How well do first-principles methods describe C12H26Br2CaN6O8 (P-1)?

Volume. Measurements give 10.20 Å³/atom (295 K, diffraction). Calculations give 9.71 Å³/atom with r2SCAN+rVV10.